Formula	Symmetry	Theory	Remark	Result	expt.
InAgTe₂	R3m	PBEsol	-	elastic constant C13 27.99 GPa; elastic constant C33 63.09 GPa; elastic constant C44 9.78 GPa; Poisson's ratio (Hill average) 0.386; longitudinal speed of sound in a polycrystal 3.080 km/s; transverse speed of sound in a polycrystal 1.329 km/s	InAgTe2 (diamond-like, I-42d): longitudinal speed of sound 3.159 km/s (ceramic, ultrasonic resonance interference), transverse speed of sound 1.516 km/s (ceramic, ultrasonic resonance interference)
CdMg3Se4	Pmm2	SG4	-	computed smallest direct gap 1.885 eV	-
Zn₃BeS₂Te₂	Amm2	r²SCAN	-	mean electronic relative permittivity 6.552; long-wavelength refractive index (mean over directions) 2.560	-
Al₂Ga₃InP₆	P3m1	M05-2X	-	computed smallest direct gap 4.207 eV	-
Pt3In	Cmmm	HSEsol+SOC	-	density of states within about 0.2 eV of the Fermi level 0.317 states/eV per atom; mean Fermi velocity 5.774 10⁵ m/s	-
CaCsCl₃	P4/mbm	MACE-MPA-0+D3(BJ) (machine-learned potential)	doubtful	volume 31.5 Å³/atom	-
1T-HfSe₂	P3̄m1	LDA+SOC	-	volume 23.2 Å³/atom	-
InLa₃Ag₂	P4/mmm	SevenNet-0 (machine-learned potential)	without LO-TO splitting	highest zone-center phonon frequency 85 cm-1	-